Computed values

DFT-LDA gives anatase-type SnO2 a cell volume per atom of 13.3 Å³ per atom. Experiment gives SnO2 (P42/mnm) a volume of 11.91 Å³/atom (diffraction).

HSE06 hybrid DFT gives cristobalite-type AlPO4 (space group I-4, tetragonal) (+2.25% axial strain in the [100] direction) a c lattice constant of 7.350 Å, a density ρ of 2.060 g/cm^3, a shortest P–neighbor distance in the first coordination shell of 1.517 Å and a mean transverse normal strain of 0.145 %. Experimentally, unstrained AlPO4 (trigonal, P3121) has a density of 2.556 g/cm³ (single crystal, 298 K).

DFT-LDA predicts that ZrGeO4 (space group I-4m2, tetragonal) has a computed band gap Eg of 2.96 eV.

AM05 gives GeC (space group P42/mnm) a computed direct band gap of 2.270 eV.

HSE06 hybrid DFT gives CuAl3 (space group P-3m1) a density of electronic states g(E) within roughly 0.2 eV on either side of the Fermi level of 0.314 states/eV per atom and an average electron speed at the Fermi level of 9.776 10⁵ m/s.

HSE06 hybrid DFT predicts that Ti4Mo4C3N (space group I4mm, tetragonal) has an enthalpy of formation of -0.78 eV atom⁻¹.

DFT (PBEsol) gives marcasite-type RuN2 a density of electronic states g(E) within roughly 0.4 eV on either side of the Fermi level of 0.481 states/eV per atom.

HSE06 hybrid DFT predicts that hafnium gallium nitride (Hf3GaN2) (space group Immm, orthorhombic) has a cell volume per atom of 14.4 Å³ per atom.

rVV10 predicts that PtTeClF (space group P-1, triclinic) has an average nearest-neighbor distance for fluorine atoms of 2.110 Å.

PET-OMat-S (machine-learned potential) predicts that gallium aluminum phosphide (GaAl5P6) (space group P-4m2, tetragonal) (4 GPa) has a lattice thermal conductivity (κxx + κyy + κzz)/3 at room temperature of 44.73 W m⁻¹ K⁻¹, an in-plane (⊥ c) lattice thermal conductivity at room temperature of 49.60 W m⁻¹ K⁻¹, a c-axis κ_lat at room temperature of 34.99 W m⁻¹ K⁻¹ and an orientation-averaged phonon thermal conductivity at room temperature for isotopically pure material of 45.37 W m⁻¹ K⁻¹.

GFN1-xTB (tight binding) predicts that beryllium zinc selenide (Be3ZnSe4) (space group P-43m, cubic) (10 GPa) has a cell volume per atom of 16.8 Å³ per atom.

HISS predicts that Fe5Co intermetallic (space group P-62m, hexagonal) has a cell volume per atom of 9.8 Å³ per atom.

vdW-DF-cx predicts that Ta2NbVN4 (space group P4mm) (remark: not the ground state; doubtful) has a density of electronic states g(E) within roughly 0.2 eV on either side of the Fermi level of 0.574 states/eV per atom.

HSE06 hybrid DFT gives Mg2Pd2Ga intermetallic (space group Immm, orthorhombic) a minimum optical phonon frequency ω_min at the Γ point (imaginary modes negative) of 74.01 cm⁻¹.

r2SCAN meta-GGA predicts that Ag2B2TeS2Se (space group C2, monoclinic) has a directional harmonic mean hole mass ⟨1/mh*⟩⁻¹ of 0.544 m0 and a highest zone-center phonon frequency of the computed cell of 666.5 cm⁻¹.

DFT (PBEsol) gives aluminum copper nitride (AlCuN) (space group P4/nmm, tetragonal) (12 GPa) (remark: without LO-TO splitting) a highest optical phonon frequency at Γ of 683 cm⁻¹.

DFT (PBEsol) gives MgSc2Sn (space group P4/mmm) an enthalpy of formation of -0.46 eV atom⁻¹.

PET-OMAD-S (machine-learned potential) gives Nb4V2CN5 (space group P3m1, trigonal) a cell volume per atom of 9.9 Å³ per atom.

PET-OMat-S (machine-learned potential) gives RbSbTe2 (space group R3m) a minimum optical phonon frequency ω_min at the Γ point (imaginary modes negative) of 50.85 cm⁻¹.

DFT (PBEsol) gives silver gold gallium selenide (AgAuGa2Se4) (space group P2/m, monoclinic) an enthalpy of formation of -0.31 eV atom⁻¹.

r2SCAN+SOC gives Hf2Si2SeS (space group P4mm, tetragonal) a cell volume per atom of 17.4 Å³ per atom.

r2SCAN+SOC gives NaSnS2 (space group R-3m) a density of electronic states g(E) within roughly 0.2 eV on either side of the Fermi level of 0.535 states/eV per atom and an average electron speed at the Fermi level of 3.424 10⁵ m/s.

r2SCAN meta-GGA predicts that lithium tin lead bromide (Li2SnPbBr6) (space group Pm, monoclinic) has a directional harmonic mean hole mass ⟨1/mh*⟩⁻¹ of 2.237 m0, a highest zone-center phonon frequency of the computed cell of 335.1 cm⁻¹ and an energy relative to the composition-weighted average of LiSnBr3 and LiPbBr3 in their P21/m forms of 0.548 meV atom⁻¹.

PET-MAD-S 1.6 (machine-learned potential) gives cadmium mercury selenide (Cd5HgSe6) (space group P3m1, trigonal) a lattice thermal conductivity (κxx + κyy + κzz)/3 at room temperature of 1.881 W m⁻¹ K⁻¹, an in-plane (⊥ c) lattice thermal conductivity at room temperature of 2.065 W m⁻¹ K⁻¹, a c-axis κ_lat at room temperature of 1.515 W m⁻¹ K⁻¹ and an orientation-averaged phonon thermal conductivity at room temperature for isotopically pure material of 1.905 W m⁻¹ K⁻¹.

LDA+SOC predicts that cobalt silicide (Co2Si) (space group P-62m, hexagonal) (in the Pd2Si lattice) has a density of electronic states g(E) within roughly 0.2 eV on either side of the Fermi level of 1.652 states/eV per atom, a max. atomic spin moment ms of 1.300 μB and a largest single-atom μ_orb (magnitude) of 0.134 μB.

DFT (PBEsol) gives SrBiO3 (space group R3) a cell volume per atom of 16.1 Å³ per atom. In experiments on SrBiO3 (P21/c), the volume is 15.38 Å³/atom (diffraction).

AK13 predicts that NaO2Cl (space group C2/c, monoclinic) (+0.5% axial strain in the [001] direction) has a computed band gap Eg of 3.56 eV.

HSE06 hybrid DFT gives CaMg3H4N4 (space group P2, monoclinic) a highest zone-center phonon frequency of the computed cell of 3321 cm⁻¹.

HSE06 hybrid DFT predicts that Ta3Ir5 intermetallic (space group Amm2, orthorhombic) has a cell volume per atom of 15.3 Å³ per atom.

r2SCAN meta-GGA gives AlGaN2 (space group Pmc21) a computed direct band gap of 3.559 eV.

PET-OMAD-S (machine-learned potential) gives magnesium mercury zinc sulfide (MgHg2ZnS4) (space group R3m, rhombohedral) a C44 of 15.92 GPa, a Hill-averaged Poisson ratio of 0.364, an isotropic aggregate VP of 3.897 km s⁻¹, a transverse acoustic velocity vT in polycrystalline form of 1.802 km s⁻¹ and a Debye temperature from elastic wave velocities of 212.6 K.

rVV10 gives PdTa2S4Se2 (space group C2/m, monoclinic) a cell volume per atom of 21.0 Å³ per atom.